When GaRh2NaAs in I4mm is calculated with r2SCAN+rVV10, the ΔH_f is -0.56 eV per atom.
We ran r2SCAN on BaLu2O4 in Cmcm and found that its net spin moment is 0.00 μB per atom.
When Bi3Lu3Ca2 in P63/mcm is calculated with r2SCAN, the cell volume per atom is 28.5 Å³ per atom.
When CoAsO4 in Cmmm (without spin polarization) is calculated with r2SCAN+U, the cell volume per atom is 8.9 Å³ per atom.
We ran PBE on KTaO3 in Fd-3m and found that its calculated E_g is 3.26 eV. Measurements on it find a band gap of 4.6 eV (powder).
When Hg6UTh in P-3m1 is calculated with PBE, the net spin moment is 0.00 μB per atom.
When UK2Te3 in C2/m is calculated with PBE, the cell volume per atom is 38.9 Å³ per atom. Measurements on UK2Te3 (C2/m) find a volume of 37.38 Å³/atom (diffraction).
When Co2Ni2KSe4 in I-4m2 is calculated with r2SCAN+rVV10, the cell volume per atom is 19.5 Å³ per atom.
When PtBaTe in F-43m is calculated with PBE, the ΔH_f is -0.82 eV per atom.
We ran r2SCAN+D4 on CNSeCl in Pnma and found that its net spin moment is 0.00 μB per atom.
We ran r2SCAN+rVV10 on ZrIn2Br6 in Fm-3m and found that its net spin moment is 0.00 μB per atom.
We ran r2SCAN+U on WCrSr2O6 in I4/mmm and found that its site magnetic moment (max.) is 2.32 μ_B, its magnetisation μ_0M is 0.00 T and its energy of the lowest non-ferromagnetic order relative to the ferromagnetic state is -94 meV per magnetic atom.
When potassium manganese phosphate in R-3 is calculated with r2SCAN+U, the ΔH_f is -2.48 eV per atom.
When Na2LiAlH6 in Fm-3m is calculated with PBEsol, the cell volume per atom is 9.7 Å³ per atom.
We ran r2SCAN on Ba2ThSb4 in R-3m and found that its net spin moment is 0.00 μB per atom.
When MnCa2O3 in Fddd is calculated with HSE06, the calculated lowest direct bandgap is 4.43 eV and the density is 3.97 g/cm^3.
When CoFr2O3 in Cmcm is calculated with r2SCAN+U, the density is 6.49 g/cm^3 and the signed distance to the hull of all other phases (positive above) is 17 meV per atom.
We ran PET-OMATPES, in a cluster expansion on structures that the potential relaxed and DFT didn't on FeLa2LiO6 in R-3 (pair: Fe Li) (remark: or higher) and found that its disordering temperature from a cluster expansion fitted to a machine-learning potential is 4000 K and its onset temperature of the fully disordered phase (ML-potential cluster expansion) is 4000 K.
We ran r2SCAN+U on Co2LiF6 in C2/c and found that its net spin moment is 0.11 μB per atom.
We ran HSE06+D3 on NiS4 in P2/m and found that its ΔH_f is -0.19 eV per atom.
We ran r2SCANh on Sr2PbTiO6 in I4/m and found that its calculated lowest direct bandgap is 3.12 eV, its density is 6.67 g/cm^3 and its signed distance to the hull of all other phases (positive above) is 38 meV per atom.
We ran HSE06 on CdHg2Te3 in Cmc21 and found that its calculated lowest direct bandgap is 0.52 eV.
We ran r2SCAN+rVV10 on IrLiF4 in P21/c and found that its cell volume per atom is 10.9 Å³ per atom.
We ran PBE on GaNiTa in F-43m and found that its calculated lowest direct bandgap is 0.31 eV.
When VMnCl5 in C2/m is calculated with r2SCANh, the calculated lowest direct bandgap is 1.97 eV and the density is 2.73 g/cm^3.
We ran r2SCAN on Ir2ZnS4 in Fd-3m and found that its bulk modulus B is 122 GPa.
We ran r2SCAN+U on CrNiIO6 in P42nm and found that its net spin moment is 0.00 μB per atom.
We ran r2SCAN+rVV10 on Rb3As7 in R-3 and found that its ΔH_f is -0.41 eV per atom.
When ReFeF6 in P-1 is calculated with r2SCAN+U, the net spin moment is 0.12 μB per atom.
We ran PBE on Cu2SrO2 in I41/amd and found that its calculated E_g is 1.81 eV. Measurements on it find a band gap of 3.2 eV (p-type).
We ran r2SCAN+rVV10 on Rb2CuCoCl6 in I4/mmm and found that its density is 3.61 g/cm^3, its signed distance to the hull of all other phases (positive above) is 12 meV per atom and its cohesive energy of the solid is 3.38 eV per atom.
We ran r2SCAN on Bi2Mn4N in I41/amd and found that its site magnetic moment (max.) is 3.49 μ_B, its magnetisation μ_0M is 0.00 T, its spin polarization ratio at the Fermi energy (absolute value) is 0.0 % and its energy of the lowest non-ferromagnetic order relative to the ferromagnetic state is -168 meV per magnetic atom.